First-principles data

| formula | symmetry | case | expt. | method | remark | result |
|---|---|---|---|---|---|---|
| cubic Laves phase Cr2Nb | - | - | volume = 14.13 Å³/atom (diffraction) | r²SCAN | - | volume 13.7 Å³ per atom |
| KHF2 | R-3m | - | KHF2 (tetragonal, I4/mcm): formation enthalpy = -920.1 kJ/mol, or -2.384 eV/atom (298 K) | r2SCAN+D4+SOC | - | formation energy -2.42 eV per atom |
| ordered Cs0.5Rb1.5KAs | P3m1 | +2% axial strain in the [0001] direction | - | SevenNet-0 (machine-learned potential) | without LO-TO splitting | highest zone-center phonon 96 cm⁻¹ |
| Ir5Pt3 | P4/mmm | - | - | LDA | - | density of states within about 0.2 eV of the Fermi level 1.284 states/eV per atom |